Computed values

HfNi<sub>2</sub>Al (space group Fm-3m), on the lattice of HfPd2Al / TPSS / calculated bandgap 0.00 eV; vs observed: unstrained HfNi2Al (Fm-3m): band gap = 0 eV (a metal, no gap)
MgGeO<sub>2</sub> (space group R-3m) / DFT (PBEsol) / softest optical mode frequency at q = 0 (negative if unstable) -100.5 1/cm